DFT results

When Ti2O3 [Pbca] is calculated with r²SCAN+U, the largest atomic moment is 0.65 μB, the magnetisation is 0.00 T and the lead of parallel spins over the best other order is -14 meV per magnetic atom.

When FeVO3 [R32] is calculated with r²SCAN+U (remark: the magnetic order is undecided), the largest atomic moment is 3.92 μB, the magnetisation is 0.69 T and the lead of parallel spins over the best other order is -129 meV per magnetic atom. In experiments on FeVO3 (phase not stated), the saturation moment per atom is 0.03 μB (4.2 K, at 11 kG, weak net moment, vibrating coil magnetometer).

When Fe2Co7Al2B8 [Imm2] is calculated with r²SCAN (remark: the magnetic order is undecided), the largest atomic moment is 1.82 μB, the magnetisation is 0.00 T, the size of the spin polarisation at Fermi level is 0.00 % and the lead of parallel spins over the best other order is -20 meV per magnetic atom.

We ran r²SCAN on Li₄NiN₂ [Pmm2, orthorhombic] (remark: the magnetic order is undecided) and found that its largest atomic moment is 0.42 μB, its magnetisation is 0.10 T, its size of the spin polarisation at Fermi level is 31 % and its lead of parallel spins over the best other order is 3 meV per magnetic atom.

When rock-salt CoO is calculated with r²SCAN, the largest atomic moment is 2.51 μB and the magnetisation is 0.00 T. Measurements on it find an ordered moment of 3.8 μB (for Co, bulk).

We ran r²SCAN on Ba2ZrWO6 [Fm-3m] and found that its largest atomic moment is 0.67 μB, its magnetisation is 0.00 T, its size of the spin polarisation at Fermi level is 0.00 % and its lead of parallel spins over the best other order is -101 meV per magnetic atom.

When Ni7Pt [Fm-3m] is calculated with r²SCAN, the largest atomic moment is 0.93 μB, the magnetisation is 0.73 T, the size of the spin polarisation at Fermi level is 72 % and the lead of parallel spins over the best other order is 66 meV per magnetic atom.

When LiFeTi₂O₆ [R3, rhombohedral] is calculated with r²SCAN+U, the largest atomic moment is 3.94 μB, the magnetisation is 0.00 T and the lead of parallel spins over the best other order is -2 meV per magnetic atom.

When CaMnSiS₄ [I-4, tetragonal] is calculated with r²SCAN, the largest atomic moment is 4.18 μB, the magnetisation is 0.00 T and the lead of parallel spins over the best other order is -25.9 meV per magnetic atom.

We ran r²SCAN on La₄Ti₂W₇O₂₇ [Cmmm, orthorhombic] (remark: the magnetic order is undecided) and found that its largest atomic moment is 0.07 μB, its magnetisation is 0.02 T, its size of the spin polarisation at Fermi level is 3 % and its lead of parallel spins over the best other order is 1 meV per magnetic atom.

We ran r²SCAN on BaTaN₂ [P4/nmm, tetragonal] (remark: the magnetic order is undecided) and found that its largest atomic moment is 0.09 μB, its magnetisation is 0.07 T and its size of the spin polarisation at Fermi level is 35 %.

When CoFeO2(OH)2 [C2/m] is calculated with r²SCAN+rVV10, the largest atomic moment is 3.91 μB, the magnetisation is 0.00 T and the lead of parallel spins over the best other order is -16 meV per magnetic atom.

We ran r²SCAN on Nb4VBeZn2 [I4/mcm] and found that its largest atomic moment is 1.24 μB, its magnetisation is 0.00 T, its size of the spin polarisation at Fermi level is 0.00 % and its lead of parallel spins over the best other order is -59 meV per magnetic atom.

When CaNiCo₂O₆ [Pnma, orthorhombic] is calculated with r²SCAN, the largest atomic moment is 0.86 μB, the magnetisation is 0.00 T and the lead of parallel spins over the best other order is -7 meV per magnetic atom.

We ran r²SCAN on DyHfHg₂ [Fm-3m, cubic] (remark: 4f moments left out) and found that its largest atomic moment is 0.45 μB, its magnetisation is 0.13 T, its size of the spin polarisation at Fermi level is 55 % and its lead of parallel spins over the best other order is 41 meV per magnetic atom.

When CaCu₃Co₄O₁₂ [Im-3, cubic] is calculated with r²SCAN (remark: the magnetic order is undecided), the largest atomic moment is 0.16 μB, the magnetisation is 0.07 T and the size of the spin polarisation at Fermi level is 97 %.

We ran r²SCAN on Ti2CuSn4 [P4/mbm] and found that its largest atomic moment is 0.92 μB, its magnetisation is 0.00 T, its size of the spin polarisation at Fermi level is 0.00 % and its lead of parallel spins over the best other order is -38 meV per magnetic atom.

When MnTi₂O₆ [P4₂/mnm, tetragonal] is calculated with r²SCAN+U, the largest atomic moment is 2.59 μB, the magnetisation is 0.00 T and the lead of parallel spins over the best other order is -3 meV per magnetic atom.

We ran r²SCAN on Mn₃Te [Pmmn, orthorhombic] and found that its largest atomic moment is 3.83 μB, its magnetisation is 0.49 T, its size of the spin polarisation at Fermi level is 34 % and its lead of parallel spins over the best other order is -223 meV per magnetic atom.

When Ta2V4O9 [R-3c] is calculated with r²SCAN+U, the largest atomic moment is 2.10 μB, the magnetisation is 0.00 T and the lead of parallel spins over the best other order is -293 meV per magnetic atom.

We ran r²SCAN on Zr₃Ti₂Rh₃ [P6₃/mcm, hexagonal] (remark: the magnetic order is undecided) and found that its largest atomic moment is 0.37 μB, its magnetisation is 0.09 T, its size of the spin polarisation at Fermi level is 0.00 % and its lead of parallel spins over the best other order is 0.0 meV per magnetic atom.

When LiYVWO₆ [P2₁, monoclinic] is calculated with r²SCAN+U, the largest atomic moment is 2.06 μB, the magnetisation is 0.00 T and the lead of parallel spins over the best other order is -6 meV per magnetic atom.

When BaCo₂(AsO₄)₂ [R-3, rhombohedral] is calculated with r²SCAN+U (remark: the magnetic order is undecided), the largest atomic moment is 2.62 μB, the magnetisation is 0.41 T and the lead of parallel spins over the best other order is 0.0 meV per magnetic atom. In the lab, it shows an ordered moment of 2.5 μB (single crystal, for Co, 1.8 K, VSM).

When Co20Zn3B6 [Fm-3m] is calculated with r²SCAN, the largest atomic moment is 1.79 μB, the magnetisation is 1.15 T, the size of the spin polarisation at Fermi level is 57 % and the lead of parallel spins over the best other order is 58 meV per magnetic atom.

When Gd₃AsO₃ [C2/m, monoclinic] is calculated with r²SCAN, the largest atomic moment is 6.85 μB, the magnetisation is 0.00 T and the lead of parallel spins over the best other order is -6 meV per magnetic atom.

When FeGaF₅ [C2/m, monoclinic] is calculated with r²SCAN+U, the largest atomic moment is 3.40 μB and the magnetisation is 0.00 T.

We ran r²SCAN on Zr₇MnCo₁₂ZnInSn₆ [F-43m, cubic] (remark: the magnetic order is undecided) and found that its largest atomic moment is 3.25 μB, its magnetisation is 0.00 T, its size of the spin polarisation at Fermi level is 0.00 % and its lead of parallel spins over the best other order is -2 meV per magnetic atom.

We ran r²SCAN+U on MgTiIrO₆ [P4₂nm, tetragonal] and found that its largest atomic moment is 1.02 μB, its magnetisation is 0.00 T and its lead of parallel spins over the best other order is -93 meV per magnetic atom.

When inverse spinel NiGa₂O₄ [Imma, orthorhombic] is calculated with r²SCAN+U, the largest atomic moment is 1.69 μB, the magnetisation is 0.00 T and the lead of parallel spins over the best other order is -6 meV per magnetic atom.

We ran r²SCAN+U on Mn3Fe5O12 [R-3] and found that its largest atomic moment is 3.98 μB, its magnetisation is 0.00 T and its lead of parallel spins over the best other order is -85 meV per magnetic atom.

We ran r²SCAN on L10 NiPd and found that its largest atomic moment is 0.97 μB, its magnetisation is 0.55 T, its size of the spin polarisation at Fermi level is 80 % and its lead of parallel spins over the best other order is 58 meV per magnetic atom.

When V₃CuZn [P4/nmm, tetragonal] is calculated with r²SCAN, the largest atomic moment is 1.61 μB, the magnetisation is 0.00 T, the size of the spin polarisation at Fermi level is 0.00 % and the lead of parallel spins over the best other order is -58 meV per magnetic atom.